Simulation summary

## CaReF6 (space group No. 148), -2.4% axial strain in the [0001] direction
DFT-LDA results
net spin moment: 0.38 μB/atom

## VSe2 (space group No. 160), at 0.5 GPa
rev-vdW-DF2 results
net spin moment: 0.27 μB/atom

## UCo2 (space group No. 227)
DFT-LDA results
net spin moment: 0.16 μB/atom

## Ca2CrSbO6 (space group No. 12), spiral order, spins rotating in 120° steps
optB86b-vdW+U results
net spin moment: 0.00 μB/atom
expt.: Ca2CrSbO6 (P21/c): saturation moment per atom 0.236 μB (powder, 5 K, magnetometry)

## Sr2Rh4NiP3 (space group No. 115)
vdW-DF2 results
net spin moment: 0.02 μB/atom

## L10 FePt (space group P4/mmm), +3% shear strain between [110] and [001]
revTPSS results
net spin moment: 1.64 μB/atom
expt.: unstrained FePt (P4/mmm): net moment 1.7 μB/atom

## IrPt4Ag3 (space group No. 156), (0001) plane strained biaxially by +1.5%
MGGAC results
remark: doubtful
net spin moment: 0.18 μB/atom

## Fe5Co3NiPd (space group Cm), +1.5% uniaxial strain along [010]
DFT (PBEsol) results
net spin moment: 1.98 μB/atom

## Co6BSiGe (space group No. 174), ferromagnetic
WC results
net spin moment: 0.48 μB/atom

## Mn2Pd3Ni (space group C2/m), -1.6% uniaxial strain along [010]
optPBE-vdW results
net spin moment: 1.53 μB/atom

## RuCrAs2 (space group Pmc21)
vdW-DF-C09 results
net spin moment: 0.58 μB/atom

## AgFeIr2 (space group No. 225)
DFT (PBEsol) results
net spin moment: 0.85 μB/atom

## TiCr2S6 (space group No. 12)
optB86b-vdW results
net spin moment: 0.48 μB/atom

## Mg2GdAg (space group No. 139), at 3 GPa
DFT (r2SCAN) results
net spin moment: 0.00 μB/atom

## UIrGa5 (space group No. 123)
hybrid DFT (HSE06) results
net spin moment: 0.00 μB/atom

## UIr2Ge2 (space group No. 139), (001) plane strained biaxially by +1%
DFT (PBEsol) results
remark: not the ground state
net spin moment: 0.45 μB/atom

## TiFe2Ga (space group Fm-3m), +1.5% biaxial strain in the (001) plane, other dimensions held
DFT (r2SCAN) results
remark: doubtful
net spin moment: 0.80 μB/atom

## Co2Si (space group No. 225)
LDA (VWN) results
net spin moment: 0.11 μB/atom

## Fe2CoCuB4 (space group Imm2), -2.4% uniaxial strain along [100]
DFT (PBEsol) results
net spin moment: 0.17 μB/atom

## CaSb2RuO6 (space group R3)
OFR2 results
net spin moment: 0.20 μB/atom

## Eu2CN2Cl2 (space group No. 12)
DFT-LDA results
net spin moment: 2.00 μB/atom

## Fe5CoRh2 (space group No. 123)
DFT (r2SCAN) results
net spin moment: 2.33 μB/atom

## MgNi6Ga (space group No. 123)
DFT (r2SCAN) results
net spin moment: 0.29 μB/atom

## hexagonal Mn5Ge3 (space group No. 193), +2.4% (0001) biaxial strain, out-of-plane dimension fixed
DFT (r2SCAN) results
net spin moment: 1.88 μB/atom
expt.: unstrained Mn5Ge3 (Mn5Si3 type, P63/mcm): saturation moment per atom 1.56 μB

## Cu2MnSiS3Se (space group No. 8)
r2SCAN0 results
net spin moment: 0.62 μB/atom

## CrBiTe2 (space group No. 166)
hybrid DFT (HSE06) results
net spin moment: 0.00 μB/atom

## Ce2Se2BrCl (space group No. 115), +1% axial strain in the [001] direction
DFT (PBEsol) results
net spin moment: 0.32 μB/atom

## MnTiF6 (space group P-1), -1% biaxial strain in the (010) plane
BLYP results
net spin moment: 0.00 μB/atom

## BaLaNiSbO6 (space group No. 8), at 2 GPa
PBE0-1/3 results
net spin moment: 0.20 μB/atom

## AgSmSe2 (space group No. 166), using the NaSmSe2 cell parameters
DFT (PBEsol) results
net spin moment: 1.25 μB/atom

## NpF3 (space group No. 176)
HSEsol results
net spin moment: 1.00 μB/atom

## HoSCl (space group No. 59)
EV93 results
net spin moment: 1.33 μB/atom